Computed values

Compound	Symmetry	System	Functional	Calculated band gap [eV]	expt.
CdZrBr6	P-31c	-	HSE	3.6	-
ZrSe2S	P2_1/m	-	HSE06+D3	1.0	-
Ni3Pt2AgGaTe2	I4mm	-	r²SCAN	0.0	-
Li4Al3Ge3O12I	P-43n	-	G0W0 with spin-orbit coupling	6.3	-
Li2TiBr6	P-31m	-	HSE	2.6	-
SnBrCl	Pnma	-	r2SCAN+rVV10	2.9	-
Lu2O2Te	P-3m1	-	HSE	1.1	-
K3AgCl4	R3m	-	HSE	4.3	-
ordered CuGaSe1.5S0.5	C2	-	HSE	1.6	CuGaSe1.5S0.5 (alloy, I-42d): optical gap = 1.67 eV (absorption)
Li3IrAl2	P4/mmm	-	r²SCAN	0.0	-
ordered MgAuIn0.5Ga0.5	P-4m2	-	r²SCAN	0.0	-
Sr3SnS4	R3m	-	r2SCAN+rVV10	1.3	-
Li3SiO3F	Cmc2_1	-	DD-r2SCANH	10.1	-
BaGe7P12	R-3	-	HSE	1.6	band gap = 1.6 eV (powder, diffuse reflectance)
AlB2C	C2/m	NM calculation	r²SCAN	0.0	-
BaGeO3	P212121	-	HSE	5.5	-